DFT results

* orthorhombic NbPt2 (space group Immm): WC DOS near EF (about ±0.2 eV) 0.548 states/eV per atom, mean Fermi velocity ⟨vF⟩ 6.128 10⁵ m/s
* rhombohedral Hf2RuAl3 (space group R-3m): PBEsol DOS near EF (about ±0.2 eV) 0.812 states/eV per atom, arithmetic mean of the Voigt and Reuss shear moduli 88.63 GPa, Hill Young's modulus EH 222.8 GPa, elastic stiffness constant C11 257.3 GPa, elastic stiffness constant C12 98.99 GPa, elastic stiffness constant C13 93.90 GPa
* SrIrGe2 (space group R-3m), +2.25% biaxial strain in the (0001) plane, other dimensions held: r2SCAN DOS near EF (about ±0.2 eV) 0.652 states/eV per atom, mean Fermi velocity ⟨vF⟩ 3.993 10⁵ m/s, E(ε) − E(0) 17.18 meV atom⁻¹, average in-plane stress (tensile positive) 5.684 GPa
* FePt2Cd (space group P4/mmm): HISS DOS near EF (about ±0.2 eV) 0.171 states/eV per atom, electron spin polarization in an energy window around EF -3.52 %, largest local magnetic moment (spin contribution) 3.598 μB
* hexagonal Zr2As (space group P-62m), constrained to the Ti2As lattice: PBEsol (remark: doubtful: the average over energy may be far from the value at the Fermi level itself, and can even change the other way) DOS near EF (about ±0.2 eV) 0.657 states/eV per atom
* rhombohedral Ba2SrRuS6 (space group R-3): r2SCAN (remark: not the ground state) DOS near EF (about ±0.2 eV) 0.591 states/eV per atom, electron spin polarization in an energy window around EF -87.49 %, largest local magnetic moment (spin contribution) 1.743 μB
* trigonal NaMgAuF6 (space group P312): r2SCAN+SOC (remark: doubtful: a missing or small moment may come from starting with too little spin, or none) DOS near EF (about ±0.2 eV) 1.086 states/eV per atom
* MgPt5 (space group Cmmm): HSE06 DOS near EF (about ±0.2 eV) 0.571 states/eV per atom
* D019 Ni3Sn, +2.4% [1-100] uniaxial strain, lateral dimensions fixed: vdW-DF-cx DOS near EF (about ±0.2 eV) 0.622 states/eV per atom
* trigonal RuAl5 (space group P-3m1): r2SCAN DOS near EF (about ±0.2 eV) 0.421 states/eV per atom
* cubic TaAgCu2 (space group Fm-3m): vdW-DF DOS near EF (about ±0.2 eV) 0.427 states/eV per atom, mean Fermi velocity ⟨vF⟩ 4.229 10⁵ m/s
* hexagonal CaAuGe (space group P-6m2), constrained to the BaAuGe lattice: M06-SX DOS near EF (about ±0.2 eV) 0.315 states/eV per atom, mean Fermi velocity ⟨vF⟩ 9.904 10⁵ m/s
* WO2 (space group Fm-3m), +1% biaxial strain in the (001) plane: r2SCAN DOS near EF (about ±0.2 eV) 1.452 states/eV per atom, mean Fermi velocity ⟨vF⟩ 1.868 10⁵ m/s, Drude plasma energy ħω_p averaged over directions 4.122 eV, basal-plane Drude plasma energy ħω_p 3.959 eV, intraband plasma energy for polarisation parallel to the c axis 4.431 eV, ⟨ρλ⟩ (orientational average) 6.250 10⁻¹⁶ Ω m²
* cubic ZrPd2Mg (space group Fm-3m): revTPSS DOS near EF (about ±0.2 eV) 0.639 states/eV per atom
* tetragonal Au2ZrAl (space group P4/mmm): WC (remark: doubtful) DOS near EF (about ±0.2 eV) 0.640 states/eV per atom, mean Fermi velocity ⟨vF⟩ 5.639 10⁵ m/s
* orthorhombic MgScInSi (space group Pmmm), constrained to the MgScInAl lattice: r2SCAN DOS near EF (about ±0.2 eV) 0.445 states/eV per atom, mean Fermi velocity ⟨vF⟩ 6.351 10⁵ m/s, Drude plasma energy ħω_p averaged over directions 5.779 eV, ⟨ρλ⟩ (orientational average) 11.69 10⁻¹⁶ Ω m²
* trigonal Ni2In3 (space group P-3m1): HSE06 DOS near EF (about ±0.2 eV) 0.274 states/eV per atom
* Cu3Au-type PtNi3, -2% isotropic strain within the (110) plane: HSE06 (remark: doubtful: the cells may be in different spin or electronic states, so their differences needn't come from the stated change) DOS near EF (about ±0.2 eV) 0.314 states/eV per atom, electron spin polarization in an energy window around EF -58.62 %, largest local magnetic moment (spin contribution) 1.159 μB, E(ε) − E(0) -59.27 meV atom⁻¹, average in-plane stress (tensile positive) -6.221 GPa
* hexagonal Hf2S (space group P6_3/mmc), under uniaxial strain of +2.4% in the [11-20] direction: SCAN DOS near EF (about ±0.2 eV) 0.410 states/eV per atom
* Ni3N (space group P6322), +1.2% biaxial strain in the (10-10) plane: r2SCAN DOS near EF (about ±0.2 eV) 0.575 states/eV per atom, E(ε) − E(0) 2.595 meV atom⁻¹, average in-plane stress (tensile positive) 3.487 GPa
* cubic ReO3: vdW-DF DOS near EF (about ±0.2 eV) 0.230 states/eV per atom, mean Fermi velocity ⟨vF⟩ 8.386 10⁵ m/s, Drude plasma energy ħω_p averaged over directions 5.562 eV, ⟨ρλ⟩ (orientational average) 13.33 10⁻¹⁶ Ω m² [lab value: plasma energy 5.5 eV (by Drude analysis of optical data, on a bulk sample)]
* Ti3Zn2NiInAl2 (space group Amm2): optPBE-vdW DOS near EF (about ±0.2 eV) 0.757 states/eV per atom
* orthorhombic Hf2B3C (space group Imm2): PBEsol DOS near EF (about ±0.2 eV) 0.284 states/eV per atom, arithmetic mean of the Voigt and Reuss shear moduli 193.8 GPa, Hill Young's modulus EH 468.4 GPa, ν_VRH 0.208, speed of sound (longitudinal, polycrystalline) 6.679 km/s, shear sound speed (polycrystalline) 4.055 km/s
* tetragonal LaCuAl3 (space group I4mm): PBEsol DOS near EF (about ±0.2 eV) 0.280 states/eV per atom, Drude plasma energy ħω_p averaged over directions 4.225 eV, basal-plane Drude plasma energy ħω_p 4.443 eV, intraband plasma energy for polarisation parallel to the c axis 3.752 eV, ⟨ρλ⟩ (orientational average) 20.21 10⁻¹⁶ Ω m², resistivity–mean free path product in the basal plane 18.78 10⁻¹⁶ Ω m²